Computed values

rev-vdW-DF2 gives a sheet of InS3Sb3Se3 a calculated VBM–CBM gap of 0.7 eV.
HSE gives AgAuIn2N2I2 (C2) a calculated VBM–CBM gap of 0.7 eV.
HSE06@PBE predicts that a sheet of ordered BiSbSe0.5S0.5Te2 has a calculated VBM–CBM gap of 1.2 eV.
GGA-PBEsol predicts that a tetragonal rutile O2Sn(100) slab (slab thickness = 9.5 Å) has a calculated VBM–CBM gap of 1.6 eV. Measurements on O2Sn (P42/mnm) find a band gap of 3.6 eV (n-type).
HSE06@PBE predicts that hexagonal La2O3 has a calculated VBM–CBM gap of 5.8 eV. Measurements on La2O3 (P-3m1) find a band gap of 6.0 eV (approximate).
optB88-vdW predicts that a (001) film of Si (ca. 10 Å thick, outermost silicon exchanged for germanium) has a calculated VBM–CBM gap of 0.0 eV.
HSEsol predicts that monoclinic AgF4H2Na (C2/m) has a calculated VBM–CBM gap of 4.4 eV.
DFT-LDA gives a sheet of hexagonal S2W (P63/mmc) (1-layer-thick film) a calculated VBM–CBM gap of 1.9 eV. Experimentally, S2W (2H monolayer, P63/mmc) has an optical gap of 2.02 eV (monolayer, film, 80 K, photoluminescence).
PW91 predicts that rhombohedral Sb2SeTe2 (R3m) has a calculated VBM–CBM gap of 0.2 eV. Experiment gives Sb2SeTe2 (alloy, R-3m) a band gap of 0.42 eV (98 K, FTIR).
HSE06@PBE gives a sheet of monoclinic ordered Na0.5Li0.5NbBr6 (Pc) (2-layer slab) a calculated VBM–CBM gap of 2.8 eV.
DFT-LDA gives monoclinic ordered Al0.25In0.125Ga0.625As (Cm) a calculated VBM–CBM gap of 0.6 eV.
HSE predicts that NaCl-type SeSn (remark: doubtful: the gap is so narrow that the bands may be crossed or inverted) has a calculated VBM–CBM gap of 0.1 eV. In experiments on SeSn (phase not stated), the band gap is 0.9 eV (indirect, bulk).
HSE06@PBE predicts that a LiNbO3-type GeO3Zn(11-20) slab (R3c) (slab thickness = 10.2 Å) has a calculated VBM–CBM gap of 2.7 eV.
GW (G₀W₀@PBE) predicts that rhombohedral ordered In1.5Al0.5O3 (R3) has a calculated VBM–CBM gap of 3.5 eV.
RPBE gives a chalcopyrite BeN2Si(110) slab (slab thickness = 5.8 Å) a calculated VBM–CBM gap of 3.0 eV.
GGA-PBE predicts that a monoclinic GeNa2O4Zn(010) slab (C2/m) (slab thickness = 6.1 Å) has a calculated VBM–CBM gap of 2.4 eV.
GGA-PBE predicts that a tetragonal MoN(110) slab (I4/mmm) (slab thickness = 8.0 Å) has a calculated VBM–CBM gap of 0.0 eV. In the lab, bulk MoN (phase not stated) shows a band gap of 0 eV (a metal, no gap).
GGA-PBE gives the (001) surface of MgF2 (Pa-3) (7.4 Å film) a calculated VBM–CBM gap of 5.6 eV. Measurements on bulk MgF2 (P42/mnm) find a band gap of 12.4 eV (reflectance).
PW91 gives Bi2Se3 (C2/m) a calculated VBM–CBM gap of 0.2 eV. Measurements on Bi2Se3 (tetradymite type, R-3m) find a band gap of 0.28 eV.
r²SCAN+D3(BJ)-ATM gives a hexagonal CCaFKO3(11-20) slab (P-6m2) (slab thickness = 10.3 Å) a calculated VBM–CBM gap of 4.7 eV.
GGA-PBEsol gives orthorhombic C2KLaO6 (Pmn21) a calculated VBM–CBM gap of 3.9 eV.
HSE06@PBE gives the (0001) surface of alpha-quartz GeO2 (P3221) (9.6 Å film) a calculated VBM–CBM gap of 5.3 eV. In the lab, bulk GeO2 (hexagonal, quartz type, P3121) shows a band gap of 6.6 eV.
PBE0@PBE gives monoclinic Al4Ga4InN10Y (Pm) a calculated VBM–CBM gap of 3.0 eV.
HSE06@PBE predicts that a sheet of t-BaF4Sn (2-layer slab) has a calculated VBM–CBM gap of 4.3 eV.